Simulation summary

crystal & symmetry & case & expt. & theory & remark & result \\
\hline
tetragonal ordered Ba0.8Sr0.2SnO3 (102) & #123 & SnO2-terminated, with BaO, SnO2, BaO, SnO2, BaO, SnO2 and BaO beneath, from the bulk band edges & - & r2SCAN meta-GGA & - & ionization energy 5.5 eV \\
monoclinic PdAuSe4 (10-1) & #10 & terminated by a half-occupied layer of Pd, with Se beneath & - & r2SCAN meta-GGA & - & work function 5.4 eV \\
YCuW2O8 & P-1 & Nb on W's site & - & HSE06 hybrid DFT & further charges may be stable & transition level above valence band (0/-1) 0.66 eV; transition level below conduction band (0/-1) 1.70 eV \\
Hg2CdS3 & Cc & (33-1) surface, ending in Hg2CdS3 over Hg2CdS3, from the bulk band edges & - & HSE06 hybrid DFT & - & electron affinity 5.3 eV \\
tetragonal Ru2Al3 (103) & #139 & Al-terminated, with Ru beneath & - & r2SCAN meta-GGA & - & outer atoms move out from slab middle (Al) -0.07 Å \\
tetragonal Sc4HfAg3 (101) & #123 & terminated by a half-occupied layer of Ag, with Sc and Ag beneath & - & r2SCAN meta-GGA & - & outer atoms move out from slab middle (Ag) 0.00 Å \\
cubic perovskite SrCoO3 & #221 & - & volume = 11.23 Å³/atom (diffraction) & r2SCAN meta-GGA & - & volume 11 Å³/atom \\
BaAgScSe2S & Cmcm & (011) surface, ending in Ag over SeS, from the bulk band edges & - & r2SCAN meta-GGA & - & electron affinity 3.7 eV \\